Simulation summary

[HSE06 hybrid DFT] SbInO3 [Pna2_1]: computed bandgap = 3.58 eV
[HSE06 hybrid DFT] Ba2SrLa4O9 [R3]: computed bandgap = 4.51 eV
[r2SCAN meta-GGA] HfNb2 [Cmcm], at the lattice parameters of TiNb2: computed bandgap = 0.00 eV
[HSE06 hybrid DFT] InAl3Sb4 [Pmm2], uniaxial strain ε = -1.6% along [100]: computed bandgap = 1.37 eV
[r2SCAN meta-GGA] NaPtPS4 [I4/mcm]: computed bandgap = 1.73 eV
[DD-RSH-CAM] CsH2As [Amm2]: computed bandgap = 3.25 eV
[r2SCAN meta-GGA] SrRu2O6 [P-31m], -0.8% biaxial strain in the (10-10) plane: computed bandgap = 0.00 eV [experiment: unstrained SrRu2O6 (P-31m): band gap = 0.4 eV (single crystal, 10 K, Ru L3 RIXS)]
[HSE06 hybrid DFT] SiIn [Amm2] (remark: doubtful: it relaxed to a cell whose proportions differ from the given one's by over 8%): computed bandgap = 0.00 eV
[HSE06 hybrid DFT] RhRuAl2 [Fm-3m]: computed bandgap = 0.00 eV
[SCAN0] Al5B2P2As5 [R3m]: computed bandgap = 1.94 eV
[AM05] TiSi5C6 [P3m1]: computed bandgap = 0.96 eV
[CAM-B3LYP] Cd3Zn2SeTe4 [I-4m2]: computed bandgap = 3.90 eV
[GW (G0W0 from HSE06)] luzonite-type InGa3P4 [P-43m]: computed bandgap = 2.29 eV
[r2SCAN meta-GGA] KFeO6Cl [P312]: computed bandgap = 0.80 eV
[DD-r2SCANH] Na2LaSbTe4 [P2/m]: computed bandgap = 1.52 eV
[LC-ωPBE] RbCdSb [P6_3/mmc], at the lattice parameters of CsCdSb: computed bandgap = 4.69 eV